Simulation summary

Formula  Space group  Method  Volume per atom [A^3/atom]  observed
CsZr2Br9  #13  r²SCAN+rVV10  33.3  -
full-Heusler Ni2ZrIn  -  r²SCAN  15.4  -
Pb7NiTi8O24  #6  B3LYP  14.1  -
Ca2PtO4  #189  HSE  12.1  -
ReTeSe  #2  r²SCAN  24.7  -
bismuth platinate pyrochlore  -  HSE  12.7  volume = 12.68 Å³/atom (diffraction)
Mg15Sn  P-6m2  r²SCAN  22.6  -
NdBiO2Cl2  #99  r²SCAN+rVV10  18.3  -
PbBi2S4  #166  HSE06+D3  24.9  PbBi2S4 (Pnma): volume = 24.86 Å³/atom (diffraction)
SrGaAlS4  #125  r²SCAN  23.8  -
PrRhSi2  #63  r²SCAN  18.9  -
LaCuSe2  #14  r²SCAN+rVV10  23.0  volume = 23.06 Å³/atom (diffraction)